Computed values

Crystal  Symmetry  Case  Method  Remark  Result  experiment
Co12Mo2NbTa  P-6m2, no. 187  -  LDA  -  electronic DOS in a window of about ±0.4 eV centered on the Fermi energy 1.015 states/eV per atom; maximum spin magnetic moment on a single atom 0.001 Bohr magnetons  -
NbP  I41md  at 2 GPa  HSE  doubtful: the step to a band edge, which was taken from another method's bands, may not hold here  calculated Eg 0.0 eV  NbP (I41md) at ambient pressure: band gap = 0 eV (a metal, no gap)
Zr2Hf2CN3  R3m, no. 160  +3% strain applied along the [0001] axis  GGA-PBEsol  -  average strain perpendicular to the loading direction -0.756 %  -
Au  Fm-3m  at 2 GPa  GGA-PBEsol  -  calculated Eg 0.0 eV  Au (Fm-3m) at ambient pressure: band gap = 0 eV (a metal, no gap)
Mg2CdZnO4  P4mm  -  r²SCAN  -  lowest ω_opt(Γ) (< 0 if imaginary) 96.40 cm^-1  -
Cd2SSe  I212121  -2% biaxial strain in the (001) plane  Stillinger-Weber (force field)  -  cell volume per atom 26 Å³/atom  -
ZnMnS2  Cm, no. 8  -  HSE  -  calculated Eg 3.0 eV  -
AuHO  Aem2, no. 39  -  optB86b-vdW  -  calculated minimum direct band gap 0.416 eV  -